Computed values

Crystal & Space group & System & Method & Remark & Result & measured \\
\hline
Ti2TaNbRu4 & P4/mmm & - & PET-OMAD-S (machine-learned potential) & without LO-TO splitting & highest-frequency Γ mode without LO–TO splitting 292 cm-1 & - \\
rubidium bromide & Pm-3m & - & MACE-MPA-0 (machine-learned potential) & - & cell volume per atom 36.7 Å³/atom & RbBr (Fm-3m): volume = 40.65 Å³/atom (diffraction) \\
Co2AuCu3Sn6 & P312 & +1.2% uniaxial deformation along [11-20] & GGA-PBE & - & mean density of states in a window of roughly ±0.4 eV centred on E_F 0.513 states/eV per atom & - \\
Ca2Cl3Br & P3m1 & - & PBE+D3(BJ) & - & average electron effective mass 1.01 mₑ & - \\
hafnium germanate & Cmmm & at the lattice parameters of TiGeO4 & PBE+U & - & computed bandgap 1.97 eV & - \\
CdF2 & P6222 & - & PBE0@PBE & - & computed bandgap 6.58 eV & CdF2 (Fm-3m): band gap = 7.8 eV (an indirect gap, at an unstated temperature) \\
Na3Li2FeO4 & Pmn21 & - & PBE+U & - & cell length a 7.635 Å; unit-cell edge length b 5.469 Å; cell length c 5.855 Å & - \\
zinc blende indium(III) antimonide & - & - & RPBE+D3 & - & cell volume per atom 35.6 Å³/atom & volume = 33.98 Å³/atom (diffraction) \\
L10 NiPt & P4/mmm & - & GGA-PBEsol & - & mean density of states in a window of roughly ±0.2 eV centred on E_F 1.470 states/eV per atom; mean Fermi velocity ⟨v_F⟩ 3.172 10⁵ m/s; DOS spin polarization near E_F -46.72 %; maximum site-projected spin moment 0.713 μB & Ni0.5Pt0.5 (alloy, Fm-3m): ordered moment = 0.28 μB (for Ni, magnetic diffuse neutron scattering) \\
anatase titania & I41/amd & +1% equibiaxial strain in (110) & GW (G0W0@PBE) & - & computed bandgap 3.60 eV & unstrained TiO2 (anatase, I41/amd): band gap = 3.29 eV \\
sodium chromite & C2/m & - & PET-OMat-S (machine-learned potential) & doubtful: this method may have relaxed the cell to another structure than the given one & cell volume per atom 10.7 Å³/atom & - \\
hcp elemental silver & P63/mmc & -3% equibiaxial strain in (0001) & EAM (force field) & without LO-TO splitting & highest-frequency Γ mode without LO–TO splitting 167 cm-1 & - \\
In3As2Sb & I-4m2 & - & r2SCAN meta-GGA & - & C44 32.24 GPa; Hill-averaged Poisson ratio 0.290; Vickers hardness (empirical model) 3.833 GPa; v_L (polycrystal) 3.929 km/s; polycrystalline shear wave velocity 2.137 km/s; Θ_D (elastic) 226.7 K & - \\
W2MoO9 & Cmmm & - & GGA-PBE & doubtful: the gap is so narrow that the bands may be inverted & harmonic average of the effective mass of holes over crystal directions 1.917 mₑ & - \\
NaAg7O4 & R-3m & - & MACE-MPA-0 (machine-learned potential) & - & lowest Γ-point phonon frequency excluding acoustic modes (imaginary reported as negative) -41.81 cm-1 & - \\
YBiIn2O6 & P-3m1 & - & mBJ & - & computed bandgap 2.42 eV & - \\